First-principles data

- MgAg2Zn (Fm-3m): r2SCAN+rVV10 bulk elastic modulus 93 GPa
- GaNO2Zn2 (Cmc21, #36): DFT-r2SCAN lattice contribution to the thermal conductivity along a at room temperature (Boltzmann transport, r2SCAN functional) 33.18 W/m-K, b-axis κl at room temperature obtained by solving the BTE with the r²SCAN functional 37.37 W/m-K, κL along c at room temperature (r2SCAN-BTE) 40.19 W/m-K, phonon mean free path at 50% cumulative lattice thermal conductivity at room temperature (BTE, r2SCAN) 208.5 nm, mean κ_lat at room temperature with no phonon–isotope scattering (r2SCAN phonon BTE) 39.02 W/m-K, Γ_4ph/Γ_total of heat-carrying phonons at room temperature (r2SCAN, BTE) 7.4 %
- CdMg2O3 (P-3m1, #164): DFT-PBEsol heat of formation -2.16 eV/atom
- MgO5Pb2 (Cmcm, #63): Boltzmann equation in r2SCAN r2SCAN BTE coherent share of κ_lat at room temperature 5.97 %, max/min LTC anisotropy at room temperature (DFT-r2SCAN + BTE) 1.41, smallest eigenvalue of the κL tensor at room temperature (r2SCAN-BTE) 4.31 W/m-K, r2SCAN average phonon linewidth-to-frequency ratio at room temperature 4.0 %, isotropic average of the lattice thermal conductivity at room temperature at the r2SCAN level 5.32 W/m-K
- melilite-type Ba2Ge2OS6Zn: AMSET (on r2SCAN's bands) electron drift mobility in the photodiode 67.7 cm²/Vs, μp in the photodiode 2.3 cm²/Vs
- As2O6Zn3 (P21/c, #14): self-consistent phonons (a learned potential corrected by r2SCAN, on DFT's structure as the potential relaxed it when warm) SCPH phonon free energy at room temperature using a machine-learned potential corrected to r2SCAN 27.6 meV/atom, vibrational anharmonicity σ at room temperature calculated by SCPH with an r2SCAN-corrected machine-learning force field 0.249
- full-Heusler MgPd2Sb: the bands' velocities (r2SCAN, with PBEsol's spin-orbit correction) ħω_p (r²SCAN) 5.82 eV
- CaAl2Si2-type As2BaCd2: evGW0 from r2SCAN minimum vertical QP gap in eigenvalue-only self-consistent GW with fixed W (evGW0) 0.98 eV; vs expt.: band gap = 0.73 eV (powder, photoluminescence)
- Gd4O4Se3 (Amm2, #38): DFT-HSE06 theoretical smallest direct gap 2.08 eV; vs expt.: Gd4O4Se3 (C2/m): band gap = 1.46 eV (powder, diffuse reflectance)
- Al2MoTi3 (P-3m1, #164): r2SCAN, from the optical spectrum Drude plasma frequency 1.71 eV
- HgOZr3 (Cmcm, #63), (1 3 1) surface plane: r2SCAN+rVV10 surface energy per unit area 1.92 J/m2
- TmCuMo2O8 (C2/c): DFT-HSE06 (remark: 4f levels left out) theoretical energy gap 1.35 eV
- Sc3MgAu4 (R-3m), (01-15) surface: r2SCAN+rVV10 work function 3.53 eV
- 413 MAX phase AlN3Ti4, (10-12) surface plane: DFT-r2SCAN work function 3.34 eV
- CuTi2 (I4/mmm, #139), (1 0 3) surface plane: DFT-r2SCAN work function 4.24 eV
- BaCeN2 (P63/mmc, #194): DFT-r2SCAN modulus of rigidity (G) 44 GPa, modulus of elasticity 116 GPa
- Y2GeI2 (R-3m): r2SCAN+D4 mean atomic volume 33.0 Å3/atom
- CaNaO6Ta2 (R32, #155): DFT-r2SCAN ρ 7.15 g/cc, E_hull (compound itself excluded from the hull) 36 meV/atom, cohesive energy per atom 6.62 eV/atom, DOS(EF) 0.20 per eV per atom
- Ga9Ir3Tm2 (Cmcm, #63): r2SCAN, for the best-conducting or the mean polarisation (remark: above a zero of ε1 at 1.28 eV that is too damped to count) lowest plasmon energy (best-conducting or mean polarization) 16.35 eV
- stannite CuGaSe4Zn2 (I-42m, #121): r2SCAN+rVV10 lattice contribution to the thermal conductivity along a at room temperature (Boltzmann transport, r2SCAN functional) 10.02 W/m-K, b-axis κl at room temperature obtained by solving the BTE with the r²SCAN functional 10.02 W/m-K, κL along c at room temperature (r2SCAN-BTE) 10.85 W/m-K, phonon mean free path at 50% cumulative lattice thermal conductivity at room temperature (BTE, r2SCAN) 168.4 nm, mean κ_lat at room temperature with no phonon–isotope scattering (r2SCAN phonon BTE) 10.49 W/m-K, Γ_4ph/Γ_total of heat-carrying phonons at room temperature (r2SCAN, BTE) 14.1 %
- Cs2HfTe3 (Cmcm, #63), (3 1 1) surface plane: DFT-r2SCAN surface energy per unit area 0.17 J/m2
- GeS2Y3 (P-3m1, #164): DFT-r2SCAN heat of formation -1.88 eV/atom
- CdS5Zn4 (P3m1, #156): DFT-r2SCAN mean atomic volume 20.7 Å3/atom
- Pd4Cu3Al2 (P-3m1), (11-21) surface: DFT-r2SCAN surface energy per unit area 1.78 J/m2